First-principles data

compound	space group	case	theory	remark	highest optical phonon frequency at Γ [cm⁻¹]	measured
ordered Mg0.5Hg0.5S	Cm, No. 8	-	PET-OMAD-S (machine-learned potential)	without LO-TO splitting	340	-
Cu2CaGeSi	I4mm, No. 107	-	DFT-PBEsol	without LO-TO splitting	342	-
InTi3N	Pmmm, No. 47	-	DFT-PBEsol	without LO-TO splitting	689	-
TaCaN2	R-3m, No. 166	-	DFT-PBEsol	without LO-TO splitting	624	-
ordered In0.5Ga0.5P0.5Sb0.5	P3m1, No. 156	-	PBEsol+D3	without LO-TO splitting	335	-
Sc4SiSe3	I4/mmm	+2% uniaxial strain along [100]	DFT-r2SCAN	without LO-TO splitting	369	-
ordered Sc0.2In0.6Al0.2N	R3m, No. 160	uniaxially strained by +3% along [1-100], zero transverse strain	SevenNet-l3i5 (machine-learned potential)	without LO-TO splitting	688	-
SnGe5C2	R3m	+1.5% biaxial strain in the (0001) plane	DFT-PBEsol	without LO-TO splitting	879	-
Ni2PtSi4	R-3m, No. 166	at 3 GPa	MACE-MPA-0 (machine-learned potential)	without LO-TO splitting	366	-
NaAlO2	I-42d	-	HISS	without LO-TO splitting	830	-
Al2BaTe4	Cccm, No. 66	-	PET-OMAD-S (machine-learned potential)	without LO-TO splitting	348	-
Cu2WNbTa2	Cmmm, No. 65	-	MACE-MPA-0 (machine-learned potential)	without LO-TO splitting	202	-
CdAg2SiSe3Te	Cm, No. 8	biaxial ε∥ = -1.5%, (100) plane	DFT-HSE06	without LO-TO splitting	418	-
NiSnF6	R-3	at 10 GPa	DFT-PBEsol	without LO-TO splitting	599	-
BN	P-6m2	+1.5% uniaxial strain along [0001], other dimensions held	DFT (LDA)	without LO-TO splitting	1382	unstrained BN (hexagonal, AA' stacking, P63/mmc): highest zone-centre phonon = 1366 cm⁻¹ (Raman spectroscopy)
CuPd2Fe	P4/mmm, No. 123	[001] axis strained uniaxially by +1.5%	DFT-r2SCAN	without LO-TO splitting	250	-